{"compound": "CrRh5", "space_group": "P4/mmm", "system": "-1.2% uniaxial strain along [100]", "method": "MS-B86bl", "average DOS within approximately ±0.2 eV of the Fermi level [states/eV per atom]": 1.044, "strain energy per atom [meV/atom]": 3.178, "uniaxial tensile stress (negative in compression) [GPa]": -6.139}
{"compound": "C4OS5", "space_group": "Pc", "method": "HSE06+D3", "mean atomic volume [Å³/atom]": 19.5, "measured": "volume = 18.66 Å³/atom (294 K, diffraction)"}
{"compound": "Ga3AlTeSe3", "space_group": "P3m1, #156", "method": "DFT (LDA)", "calculated direct gap E_g,dir [eV]": 0.486}
{"compound": "Sc2TiCu", "space_group": "P4/mmm, #123", "system": "uniaxial ε_[001] = -1.5%, ε_⊥ = 0", "method": "DFT-PBEsol", "average DOS within approximately ±0.2 eV of the Fermi level [states/eV per atom]": 1.097, "average Fermi velocity [10⁵ m/s]": 2.539, "strain energy per atom [meV/atom]": 1.519, "uniaxial tensile stress (negative in compression) [GPa]": -1.752}
{"compound": "Hf3Zr3AgSb2", "space_group": "P-62m", "method": "PET-OMat-S (machine-learned potential)", "remark": "without LO-TO splitting", "highest-frequency Γ mode without LO–TO splitting [1/cm]": 196}
{"compound": "CaVSe3", "space_group": "Pnma, #62", "method": "DFT-r2SCAN", "ΔH_f [eV per atom]": -1.29}
{"compound": "Cs2MgPb", "space_group": "Cmcm", "method": "DFT (LDA)", "mean atomic volume [Å³/atom]": 43.7}
{"compound": "ZrPtGe4", "space_group": "P2/m, #10", "method": "PET-OMat-S (machine-learned potential)", "lowest optical phonon frequency at Γ (imaginary shown as negative) [1/cm]": -36.15}